Simulation summary

Compound & Symmetry & System & experiment & Theory & Result \\
\hline
Nd3CuSi3 & Imm2 & - & - & DFT (PBEsol) & shear modulus 46 GPa; Young's modulus 117 GPa \\
Mg2Si5N8 & Cc & temperature: 600 & - & Boltzmann equation in the hybrid HSE06 & mean lattice thermal conductivity at 600 K by the Boltzmann equation in HSE06 5.37 W/(m K); lattice thermal conductivity in its worst direction at 600 K by the Boltzmann equation in HSE06 4.29 W/(m K); ratio of the best direction's lattice thermal conductivity to the worst's at 600 K by the Boltzmann equation in HSE06 1.55; mean width of the phonons, as a share of their frequency, at 600 K by the Boltzmann equation in HSE06 2.49 %; share of the lattice thermal conductivity that is tunnelling between modes at 600 K by the Boltzmann equation in HSE06 23.76 % \\
Na$_2$In$_2$GeSe$_6$ & Cc & - & volume = 28.33 Å³/atom (293 K, diffraction) & r²SCAN+rVV10 & volume 28.4 Å³/atom \\
Fe$_5$Al$_2$Si & I4/mmm & - & - & DFT (r2SCAN) & volume 11.8 Å³/atom \\
Sr$_2$MgIrO$_6$ & I4/m & - & - & DFT (r2SCAN) & density 6.63 g/cm³; energy above competing phases -74 meV/atom; cohesive energy 5.26 eV/atom \\
ordered LiSn$_{0.5}$Si$_{0.5}$S$_2$ & I$\bar{4}$2m & - & - & G₀W₀@r²SCAN & complexity factor of the holes by G0W0 5.5; hole mass by G0W0, in the lightest direction 0.56 mₑ; hole mass by G0W0, in the heaviest direction 0.83 mₑ; assured complexity factor of the holes by G0W0 5.5; assured density-of-states mass of the holes by G0W0 1.95 mₑ \\
Ca$_3$Nb$_2$O$_8$ & I4$_1$/a & - & Ca3Nb2O8 (phase not stated): static permittivity = 41 (ceramic, at 8.6 GHz) & DFT (r2SCAN) & static permittivity 20.3 \\
alpha-gallium germanium telluride & - & - & - & hybrid DFT (HSE06) & theoretical band gap 0.91 eV \\